Simulation summary

[DFT (PBE)] TiMoCoAl5 (P4/mmm), +0.5% uniaxial strain along [100]: density of states within about 0.2 eV of the Fermi level = 0.727 states/eV per atom, energy relative to the unstrained cell = 0.028 meV/atom, uniaxial stress, positive in tension = 0.341 GPa
[r2SCAN+rVV10] SrZrC2I2 (Cm, No. 8): density of states within about 0.2 eV of the Fermi level = 0.355 states/eV per atom
[r2SCAN+SOC] TaC (tantalum(IV) carbide) (P-62m, No. 189): density of states within about 0.2 eV of the Fermi level = 0.549 states/eV per atom
[DFT (LDA)] SrVS3 (P6_3/mmc, No. 194): density of states within about 0.2 eV of the Fermi level = 0.726 states/eV per atom, spin polarisation near the Fermi level = 78.89 %, largest spin moment on one atom = 0.740 μB
[DFT (PBE)] manganese aluminium boride MAB phase, +2.4% uniaxial strain along [100], other dimensions held: density of states within about 0.2 eV of the Fermi level = 0.532 states/eV per atom, spin polarisation near the Fermi level = 31.26 %, largest spin moment on one atom = 0.435 μB, uniaxial stress, positive in tension = 10.15 GPa; vs measured: unstrained Mn2AlB2 (Cmmm): ordered moment = 0.71 μB (for Mn, 1.6 K, neutron powder diffraction)
[rev-vdW-DF2] NbWSe4 (P-6m2), on the lattice of NbWS4: density of states within about 0.2 eV of the Fermi level = 0.477 states/eV per atom
[DFT (PBEsol)] TiAl3 (titanium trialuminide) (I4/mmm, No. 139), on the lattice of HfAl3: density of states within about 0.2 eV of the Fermi level = 0.373 states/eV per atom
[optB86b-vdW] Bi2FeAlO6 (P4/mmm, No. 123): density of states within about 0.2 eV of the Fermi level = 0.308 states/eV per atom, spin polarisation near the Fermi level = -58.87 %